First-principles data

| compound | space group | experiment | functional | remark | theoretical electronic band gap [eV] |
|---|---|---|---|---|---|
| ZnGa₂GeN₄ | I-42m | ZnGa2GeN4 (alloy, P63mc): band gap = 3.02 eV | an optimally tuned hybrid with spin-orbit coupling | - | 3.22 |
| Mg₂Zn₇InSbTeO₁₆ | C222₁ | - | DFT-HSE06 | - | 3.11 |
| europium calcium oxyborate | Cm | - | DFT-HSE06 | - | 3.48 |
| gallium oxyhydroxide | P6₃mc | GaO(OH) (α, Pnma): optical gap = 5.27 eV (direct allowed transition, sol-gel dip-coated film on quartz, UV-VIS absorption) | G0W0 with spin-orbit coupling | - | 6.37 |
| Sc₃MgCu₈ | P3m1 | - | DFT-r2SCAN | - | 0.00 |
| LiTiSiO4 | Pnma | - | DFT-HSE06 | - | 2.99 |
| Cs₂Te₂ | Pbam | - | G0W0 with spin-orbit coupling | - | 2.49 |
| calcite-type chromium borate | - | - | DFT-HSE06 | - | 4.51 |
| potassium fluoride | P6₃/mmc | KF (Fm-3m): band gap = 11.0 eV | DD-r2SCANH | - | 12.20 |
| Y₄As₂Te₃ | P-3m1 | - | r2SCAN+rVV10 | - | 0.35 |
| KCuHfSe₃ | P2₁/m | band gap = 1.3 eV (powder, diffuse reflectance) | DFT-HSE06 | - | 1.35 |
| ordered Mg₀.₂₅Cd₀.₇₅S | P-43m | - | DD-RSH-CAM with spin-orbit coupling | - | 3.36 |
| Lu₆Sc₅SiO₁₇N | Cm | - | r2SCAN0 | - | 4.75 |
| RbCa₂₃BiZr₃O₃₂ | Fmm2 | - | r2SCAN0 | - | 5.20 |
| HgCdF4 | P4/mmm | - | DD-RSH-CAM with spin-orbit coupling | - | 6.22 |
| LiDyS₂ | R-3m | - | DFT-HSE06 | 4f levels left out | 2.82 |